First-principles data

PET-OMat-S (machine-learned potential) gives InAuSb2 (R3m, #160) a B0 of 43 GPa.

PET-OMAD-S (machine-learned potential) gives V2WMoSi8 (Cmm2) a B0 of 192 GPa.

PBE+D3(BJ) predicts that ordered ZnSe0.5Te0.5 (P3m1, #156) has a B0 of 50 GPa.

PBEsol gives Mg3Bi2 (P-3m1) (on the lattice of Mg3Sb2) a B0 of 53 GPa. Experimentally, unstrained Mg3Bi2 (P-3m1) has a bulk modulus of 38.4 GPa (resonant ultrasound spectroscopy).

rigid-ion Morse (force field) gives Ti2GeO6 (C2, #5) (remark: doubtful) a B0 of 97 GPa.

SevenNet-0 (machine-learned potential) predicts that InScN2 (P3m1) has a B0 of 132 GPa.

SevenNet-0 (machine-learned potential) predicts that CaMnIrP2 (I-4m2, #119) has a B0 of 123 GPa.

SevenNet-0 (machine-learned potential) predicts that AgMo7 (Im-3m, #229) has a B0 of 219 GPa.

SevenNet-l3i5 (machine-learned potential) predicts that Sr2FeTaO6 (P4/mmm, #123) has a B0 of 151 GPa.

PBEsol predicts that PbSnSe2 (R-3m, #166) has a B0 of 55 GPa.

PBE gives Zn3S2Te (I-4m2) a B0 of 58 GPa.

PET-OMat-S (machine-learned potential) predicts that IrV2RuO6 (R3, #146) has a B0 of 208 GPa.

PET-OMat-S (machine-learned potential) gives NaCuS (P4/nmm, #129) (on the lattice of NaCuSe) a B0 of 19 GPa.

SevenNet-l3i5 (machine-learned potential) gives ordered Si0.25Ge0.75 (P-4m2, #115) a B0 of 72 GPa.

PET-OMat-S (machine-learned potential) gives ZrMoN2 (P-6, #174) a B0 of 262 GPa.

PET-OMat-S (machine-learned potential) gives Fe (Fm-3m) a B0 of 107 GPa. When Fe (α, Im-3m) is measured, the bulk modulus is 168 GPa (300 K).

SevenNet-l3i5 (machine-learned potential) gives CaLi2ZrS4 (Pc) a B0 of 52 GPa.

PBEsol+D3 gives ordered Ga0.5Al0.5Sb (P3m1, #156) a B0 of 55 GPa.

EAM (force field) predicts that CoPt3Ni2Cu6 (Pmm2, #25) has a B0 of 180 GPa.

PET-OMat-S (machine-learned potential) gives Mn2ZnS3 (C2/m, #12) (C2/m order) (remark: not the ground state) a B0 of 64 GPa.

MACE-MPA-0+D3(BJ) (machine-learned potential) predicts that CdInAlO4 (R3m, #160) has a B0 of 151 GPa.

PET-OMat-S (machine-learned potential) gives Pt2Al9 (P2_1/c, #14) a B0 of 110 GPa.

MACE-MPA-0 (machine-learned potential) predicts that RbBiO2 (R-3m) has a B0 of 65 GPa.

rigid-ion Morse (force field) predicts that CaMgTi2O6 (Imm2, #44) has a B0 of 186 GPa.